First-principles data

Task: estimate the DFT (PBEsol) result for Fr2CsK3Br6 [C2/m].
Answer: average electron effective mass 0.35 m_0

Q: What does DFT (PBEsol) give for Hg4SSe2Te [R3m]?
A: The V/N is 29.3 A^3/atom.

Q: What does DFT (PBEsol) give for GaAl2As3 [C222]?
A: The formation energy is -0.39 eV per atom.

Task: estimate the HSE06 hybrid DFT result for MgZrIrIn [F-43m] (+3% (001) biaxial strain).
Answer: calculated energy gap 1.03 eV

Task: estimate the HSE06 hybrid DFT result for BeHgMnSe3 [Imm2] (remark: not the ground state).
Answer: maximum site-projected spin moment 4.542 μB

Task: estimate the r2SCAN meta-GGA result for RhNiCu2 [Pmm2].
Answer: formation energy 0.05 eV per atom

Q: What does DFT (PBEsol) give for TiSnS2Se2 [Imm2]?
A: The V/N is 22.9 A^3/atom.

Q: What does DFT (PBEsol) give for Mg5SSe4 [Immm]?
A: The static refractive index n(0) averaged over directions is 2.530.

Task: estimate the HSE06 hybrid DFT result for Mn2As3P5 [P1].
Answer: calculated energy gap 1.16 eV

Task: estimate the PET-OMAD-S (machine-learned potential) result for Ge4S3Te [C2/m].
Answer: V/N 20.7 A^3/atom

Task: estimate the HSE06 hybrid DFT result for hexagonal CsVCl3 [P63/mmc] (remark: not the ground state; without LO-TO splitting).
Answer: top zone-centre optical mode 320 cm-1

Task: estimate the HSE06 hybrid DFT result for YGa2Cu3O6 [C2/m].
Answer: average distance between Y and its 6 nearest neighbours 2.250 Å and average distance between Ga and its 6 nearest neighbours 2.017 Å

Q: What does HSE06 hybrid DFT give for Li2ZnSiTe4 [I-42m] (remark: doubtful)?
A: The reciprocal of the direction-averaged inverse hole effective mass is 0.817 m_0.

Task: estimate the DFT (PBEsol) result for ScPdSi [P-6m2].
Answer: near-Fermi-level density of states (DOS, window half-width ≈ 0.4 eV) 0.430 states/eV per atom, isotropic shear modulus μ (Hill approximation) 63.02 GPa, VRH-averaged elastic modulus E 163.4 GPa, second-order elastic constant C11 266.0 GPa, second-order elastic constant C12 118.7 GPa and second-order elastic constant C13 88.05 GPa

Task: estimate the DFT (PBEsol) result for Ga3AlAs2Sb2 [Pmm2] (remark: without LO-TO splitting).
Answer: top zone-centre optical mode 345 cm-1

Task: estimate the HSE06 hybrid DFT result for BaHfN2 [P4/nmm] (remark: doubtful: the pseudopotential, basis or grid may have caused an error).
Answer: calculated energy gap 2.02 eV
As measured, it has a band gap of 2.17 eV (polycrystal, optical absorption edge).

Task: estimate the r²SCAN+D3(BJ) result for Hf2ZrS2TeSe3 [Cm].
Answer: formation energy -1.57 eV per atom

Q: What does DFT (PBEsol) give for galena (PbS) [Fm-3m] (under uniaxial strain of +0.5% in the [110] direction)?
A: The energy relative to the unstrained structure is 0.088 meV per atom and the uniaxial tensile stress (negative in compression) is 0.320 GPa.

Task: estimate the DFT-LDA result for Ir3Co [Pm-3m] (in the Ir3Rh lattice).
Answer: softest optical mode frequency at q = 0 (negative if unstable) 97.81 cm-1

Q: What does HSE06 hybrid DFT give for Sc2InAl2N5 [R-3m] (-3.6% (0001) biaxial strain)?
A: The calculated minimum direct band gap is 2.531 eV.

Q: What does r²SCAN+D3(BJ) give for AuGaS2 [I-42m]?
A: The εs is 9.0.

Task: estimate the optB86b-vdW result for TiSe [Pnma].
Answer: formation energy -1.19 eV per atom
When TiSe (phase not stated) is measured, the formation enthalpy is -222 kJ/mol, or -1.15 eV/atom (298.15 K, provisional value, uncertainty 42 kJ/mol, phase homogeneity range uncertain, calorimetry).

Task: estimate the DD-RSH-CAM result for AlN [P42/mnm] (+3% uniaxial strain along [110], other dimensions held).
Answer: calculated energy gap 5.74 eV
Measurements on unstrained AlN (hexagonal, P63mc) find a band gap of 6.28 eV (0 K).

Task: estimate the SCAN+rVV10 result for Zr4ZnSiC2 [P-6m2] (remark: doubtful: it includes the strain energy of another functional's geometry).
Answer: formation energy -0.74 eV per atom